Computed values

## trigonal Pt2Al3 in P-3m1, no. 164
r2SCAN results
formation energy per atom: -1.08 eV/atom
experimental value: formation enthalpy -475 kJ/mol, or -0.9846 eV/atom (quoted from the de Boer and Pretorius compilations)

## hexagonal Zr5GeSb3 in P63/mcm, no. 193
r2SCAN results
formation energy per atom: -0.89 eV/atom

## tetragonal LaMnPN in P4/nmm, no. 129
r2SCAN results
formation energy per atom: -0.94 eV/atom

## orthorhombic Zr3SnC in Cmcm, no. 63
r2SCAN results
formation energy per atom: -0.79 eV/atom

## cubic Hg3CdTe4 in P-43m, no. 215
r2SCAN results
formation energy per atom: -0.29 eV/atom

## hexagonal HoCo4Ni in P-6m2, no. 187
r2SCAN results
formation energy per atom: -0.13 eV/atom

## triclinic AuSCl in P-1, no. 2
HSE06+D3 results
formation energy per atom: -0.15 eV/atom

## Zr3GaC in Cmcm
r2SCAN results
formation energy per atom: -0.78 eV/atom

## monoclinic SrNi5P2 in C2/m, no. 12
r2SCAN results
formation energy per atom: -0.55 eV/atom

## tetragonal Cu2MgGeTe4 in I-42m, no. 121
r2SCANh results
formation energy per atom: -0.39 eV/atom

## cubic TlBH4 in F-43m, no. 216
r2SCAN0 results
formation energy per atom: -0.09 eV/atom

## orthorhombic Ti2Mo4Si5 in Ibam, no. 72
r2SCAN results
formation energy per atom: -0.57 eV/atom

## orthorhombic RbCaF3
r2SCAN results
formation energy per atom: -3.73 eV/atom

## tetragonal Ca2SnSiAs4 in I-4, no. 82
HSEsol results
formation energy per atom: -0.61 eV/atom

## B2 MgO
PBE0 results
formation energy per atom: -2.01 eV/atom
experimental value: MgO (Fm-3m): formation enthalpy -601.6 kJ/mol, or -3.118 eV/atom (298 K, microcrystal)

## monoclinic ScOF in P21/c
r2SCAN0 results
formation energy per atom: -4.19 eV/atom

## AgCrO4 in P-1
r2SCAN+U results
formation energy per atom: -1.14 eV/atom

## orthorhombic Sc7In3 in Immm, no. 71
r2SCAN results
formation energy per atom: -0.42 eV/atom

## InSn4Te5 in I4/m
r2SCAN results
formation energy per atom: -0.28 eV/atom

## orthorhombic LaO(O2) in Cmcm, no. 63
r2SCAN results
formation energy per atom: -2.30 eV/atom

## BaY2O4 in Pnma
r2SCAN0 results
formation energy per atom: -3.62 eV/atom

## monoclinic Ba2CoTeO6 in C2/m, no. 12
HSE06 results
formation energy per atom: -2.04 eV/atom

## monoclinic CuMgGaTe3 in Cm, no. 8
r2SCAN+rVV10 results
formation energy per atom: -0.52 eV/atom

## cubic InNbO3 in Fd-3m, no. 227
HSE06 results
formation energy per atom: -2.13 eV/atom

## orthorhombic BaZn2O3 in Cmc21, no. 36
r2SCAN results
formation energy per atom: -2.05 eV/atom

## Ruddlesden-Popper Sr3Cr2O7 in I4/mmm
r2SCAN results
formation energy per atom: -2.75 eV/atom

## tetragonal SrRh2P2 in I4/mmm, no. 139
r2SCAN results
formation energy per atom: -1.05 eV/atom

## MoSi2-type Ti2Zn in I4/mmm, no. 139
r2SCAN results
formation energy per atom: -0.18 eV/atom

## cubic In4SbS8 in F-43m, no. 216
r2SCAN results
formation energy per atom: -0.54 eV/atom

## argyrodite Cu8SiS6
r2SCAN results
formation energy per atom: -0.33 eV/atom

## monoclinic Al2SiTe in C2/m, no. 12
r2SCAN+rVV10 results
formation energy per atom: -0.18 eV/atom

## orthorhombic Na3Cd4 in Immm, no. 71
r2SCAN+rVV10 results
formation energy per atom: -0.03 eV/atom